Simulation summary

Cd1 Mg2 O8 Pt2 Zn1 (space group Imm2), +1% uniaxial deformation along [010], cell otherwise fixed; r2SCAN meta-GGA; mean distance to the nearest neighbour: 2.017 Å; shortest distance from Mg to its first shell of neighbours: 2.032 Å; longest distance from Mg to its first shell of neighbours: 2.146 Å
Cd3 Pb1 S4 (space group Cm); r2SCAN meta-GGA; lowest optical phonon at the zone centre (negative if imaginary): 32.90 cm⁻¹
S1 Zr1 (space group P4/nmm); HSE03; volume: 18 Å³ per atom [observed: volume 19.88 Å³/atom (diffraction)]
Ag2 Cu1 Sb1 Se4 (space group I-4); SCAN0; volume: 25 Å³ per atom